Simulation summary

Compound, Symmetry, Functional, Result, lab value
CdCuSm, No. 189, r²SCAN, Sm 5d orbital occupancy per atom 2.5; DOS-weighted average of E − EF over occupied Sm 5d states -1.86 eV; Cu 3d orbital occupancy per atom 9.7; DOS-weighted average of E − EF over occupied Cu 3d states -3.14 eV; Cd 4d orbital occupancy per atom 9.9; DOS-weighted average of E − EF over occupied Cd 4d states -8.96 eV, -
CuVZn3, No. 12, r²SCAN, maximum spin moment within an atomic sphere 1.37 μ_B, -
Zn7Al3, C2/m, r²SCAN, position of the reflectivity dip 560 nm; reflectance at the dip 71 %, -
C6H4AgNO2, No. 14, r2SCAN+rVV10 shifted to the HSE06 gap, optical absorption edge at 1 μm⁻¹ (direct transitions only) 3.45 eV; calculated absorption onset relative to the band gap 0.06 eV; optical absorption edge at 10 μm⁻¹ (direct transitions only) 3.64 eV; direct optical absorption coefficient α at λ = 589 nm 0.00 per μm; limiting efficiency of a 0.5-micrometre-thick solar cell based on the direct absorption spectrum 1.5 %, -
rock-salt VN, Fm-3m, r²SCAN, ωp 5.29 eV; square root of the mean-square Fermi velocity 3.40 ×10⁵ m/s; figure of merit ρ0λ 6.46 ×10⁻¹⁶ Ω m², "VN (Fm-3m): plasma energy = 6.4 eV (film, 300 nm, spectroscopic ellipsometry)"
SrCaSn, P-62m, r²SCAN, effective hole mass parallel to the ab plane 1.9 mₑ; hole effective mass along c 0.042 mₑ, -
Al4AuGa3La2, No. 115, r²SCAN, 5d-projected local density of states at the Fermi level per eV per lanthanum atom 0.36; 4f-projected local density of states at the Fermi level per eV per lanthanum atom 0.082; 5d-projected local density of states at the Fermi level per eV per gold atom 0.040; 4s-projected local density of states at the Fermi level per eV per gallium atom 0.030; 4p-projected local density of states at the Fermi level per eV per gallium atom 0.17; 3p-projected local density of states at the Fermi level per eV per aluminum atom 0.12, -
CoIrY6, No. 26, r²SCAN, Y 4d orbital occupancy per atom 2.0; DOS-weighted average of E − EF over occupied Y 4d states -1.51 eV; Co 3d orbital occupancy per atom 7.9; DOS-weighted average of E − EF over occupied Co 3d states -1.72 eV; Ir 5d orbital occupancy per atom 8.1; DOS-weighted average of E − EF over occupied Ir 5d states -2.85 eV, -